{"compound": "Hf2TaNbS8", "space_group": "P3m1", "method": "HSE06 hybrid DFT", "remark": "doubtful: it includes the strain energy of another functional's geometry", "E_f [eV per atom]": -1.39}
{"compound": "Ir7Sn", "space_group": "Fm-3m", "method": "SevenNet-0 (machine-learned potential)", "remark": "without LO-TO splitting", "top zone-centre optical mode [cm⁻¹]": 138}
{"compound": "CdGeI4", "space_group": "C2/m", "system": "at 8 GPa", "method": "r2SCAN+rVV10", "calculated minimum direct energy gap [eV]": 2.031}
{"compound": "Fe4GaAl5", "space_group": "P4/mmm", "system": "spins alternating (110) planes", "method": "HSE06 hybrid DFT", "DOS within ~0.4 eV of E_F [states/eV per atom]": 0.323, "largest on-site spin moment [Bohr magnetons]": 2.534}
{"compound": "Al4N2AsSb", "space_group": "Pmm2", "system": "-1% biaxial strain in the (100) plane", "method": "DFT (PBEsol)", "remark": "doubtful: the k-mesh, or the interpolation on it, may be too coarse", "strain energy E_s [meV per atom]": 2.141, "avg. in-plane stress (+ = tension) [GPa]": -2.161}
{"compound": "Cr6FeCo5", "space_group": "Immm", "method": "r2SCAN meta-GGA", "DOS within ~0.4 eV of E_F [states/eV per atom]": 0.848, "spin polarisation of the electronic states near the Fermi level [%]": 81.12, "largest on-site spin moment [Bohr magnetons]": 1.798}
{"compound": "C15 PuNi2", "method": "WC", "calculated energy gap [eV]": 0.00}
{"compound": "ScSb", "space_group": "Pm-3m", "method": "HSE06 hybrid DFT", "atomic volume [Å³ per atom]": 23.6, "lab value": "ScSb (Fm-3m): volume 24.87 Å³/atom (diffraction)"}
{"compound": "Co2Au2CuSb", "space_group": "P-6m2", "method": "rMGGAC", "remark": "doubtful: the run may have ended in a false, metastable or unconverged electronic or spin state", "total magnetic moment per atom [μB per atom]": 0.33}
{"compound": "LiBi4Sb3O14", "space_group": "C2/c", "method": "DFT (PBEsol)", "remark": "doubtful", "hole effective mass (harmonic mean over directions) [mₑ]": 3.903}
{"compound": "Ba4PtP", "space_group": "P2/m", "method": "r2SCAN meta-GGA", "atomic volume [Å³ per atom]": 48.6}
{"compound": "Ag3BiSe4", "space_group": "I-42m", "method": "PET-OMat-S (machine-learned potential)", "atomic volume [Å³ per atom]": 29.2}
{"compound": "TaTiSi3C5", "space_group": "Cm", "system": "+1% uniaxial strain along [001]", "method": "DFT (PBEsol)", "DOS within ~0.2 eV of E_F [states/eV per atom]": 0.179, "strain energy E_s [meV per atom]": 1.109, "uniaxial stress (+ tensile, − compressive) [GPa]": 3.346}
{"compound": "C2H16B9N", "space_group": "P21", "method": "DD-PBE0", "calculated energy gap [eV]": 5.75}
{"compound": "Fe3CoPdCu", "space_group": "P3m1", "method": "EAM (force field)", "atomic volume [Å³ per atom]": 12.2}
{"compound": "MnFe2Pt2Co5", "space_group": "P4mm", "method": "optB88-vdW", "total magnetic moment per atom [μB per atom]": 1.66}
{"compound": "perovskite KNiF3", "space_group": "Pm-3m", "method": "PBE0", "largest on-site spin moment [Bohr magnetons]": 1.709, "lab value": "ordered moment 2.2 μB (cubic, for Ni, 4.2 K)"}
{"compound": "ZnMn2TiO6", "space_group": "R3", "system": "-1.5% biaxial strain in the (0001) plane", "method": "rMS-RPBEl", "largest on-site spin moment [Bohr magnetons]": 4.371}
{"compound": "Mg4Rh8Al3Si", "space_group": "Pm-3m", "method": "SevenNet-l3i5 (machine-learned potential)", "atomic volume [Å³ per atom]": 14.1}
{"compound": "PtNO2F6", "space_group": "Cmmm", "system": "+1.6% uniaxial strain along [010]", "method": "DFT-LDA", "total magnetic moment per atom [μB per atom]": 0.10}
{"compound": "chalcopyrite CuGaS2", "method": "DFT-LDA", "atomic volume [Å³ per atom]": 18.0, "lab value": "volume 18.75 Å³/atom (diffraction)"}
{"compound": "H6SeSBr2", "space_group": "R3m", "system": "-0.5% biaxial strain in the (0001) plane", "method": "sX-LDA", "calculated minimum direct energy gap [eV]": 5.134}
{"compound": "Pt3NiZn", "space_group": "Cmcm", "system": "spins alternating (001) planes", "method": "r2SCAN meta-GGA", "DOS within ~0.2 eV of E_F [states/eV per atom]": 0.641, "largest on-site spin moment [Bohr magnetons]": 0.925, "total energy minus that of the run with ferromagnetic starting moments [meV per Ni atom]": 37.22}
{"compound": "NaMgSbI6", "space_group": "P312", "method": "AM05", "remark": "doubtful: it includes the strain energy of another functional's geometry", "E_f [eV per atom]": -0.97}
{"compound": "CrTa4NbB6", "space_group": "P2/m", "method": "r2SCAN+rVV10", "E_f [eV per atom]": -0.54}
{"compound": "In3GaSb4", "space_group": "I212121", "method": "PET-OMat-S (machine-learned potential)", "K_0 [GPa]": 38}
{"compound": "RhCo2Cu2Al", "space_group": "Imm2", "method": "HSEsol", "calculated energy gap [eV]": 0.00}
{"compound": "LaY2O4", "space_group": "Cmcm", "method": "HSE06 hybrid DFT", "calculated energy gap [eV]": 0.00}
{"compound": "CuAg3", "space_group": "Pm-3m", "method": "DFT (PBEsol)", "calculated energy gap [eV]": 0.00}
{"compound": "Pt2Li", "space_group": "Fd-3m", "method": "r2SCAN+SOC", "atomic volume [Å³ per atom]": 16.7, "lab value": "volume 18.29 Å³/atom (diffraction)"}
{"compound": "Fe7Cu", "space_group": "Fm-3m", "method": "SevenNet-l3i5 (machine-learned potential)", "atomic volume [Å³ per atom]": 11.9}
{"compound": "SrPtPb", "space_group": "P213", "method": "r2SCAN meta-GGA", "atomic volume [Å³ per atom]": 30.1}